Simulation summary

SrMoF6 (I4/m), +1% uniaxial strain along [110] / DFT (PBEsol) / D(E) averaged from about 0.2 eV below to about 0.2 eV above E_F 0.963 states/eV per atom / spin polarisation near the Fermi level 100 % / largest single-site spin moment (m_max) 1.235 μB
BaPtZnIn (R3m), -0.75% uniaxial strain along [0001] / HSE12s+SOC / D(E) averaged from about 0.2 eV below to about 0.2 eV above E_F 0.460 states/eV per atom / average band velocity magnitude at E_F 5.261 10⁵ m/s
A15 V3Ga / AM05 / D(E) averaged from about 0.2 eV below to about 0.2 eV above E_F 1.831 states/eV per atom
ScNiZn4 (P-6m2), on the lattice of YNiZn4 / OFR2 / D(E) averaged from about 0.2 eV below to about 0.2 eV above E_F 0.566 states/eV per atom
Ti3Cu2 (I4/mmm), at 8 GPa / optPBE-vdW / D(E) averaged from about 0.2 eV below to about 0.2 eV above E_F 1.024 states/eV per atom
CeCuGe (P63/mmc), +1.6% biaxial strain in the (0001) plane, other dimensions held / AM05 / D(E) averaged from about 0.2 eV below to about 0.2 eV above E_F 2.944 states/eV per atom / spin polarisation near the Fermi level 78.67 % / largest single-site spin moment (m_max) 0.706 μB / E(ε) − E(0) 6.378 meV/atom / average in-plane normal stress (+ tensile, − compressive) 3.535 GPa; vs observed: unstrained CeCuGe (P63/mmc): ordered moment = 1.11 μB (for Ce, 1.5 K, neutron powder diffraction)
TiPdCuIn (F-43m) / DFT-LDA / D(E) averaged from about 0.2 eV below to about 0.2 eV above E_F 0.486 states/eV per atom / average band velocity magnitude at E_F 3.355 10⁵ m/s
Ga2AlPN2 (P3m1) / WC / D(E) averaged from about 0.2 eV below to about 0.2 eV above E_F 0.069 states/eV per atom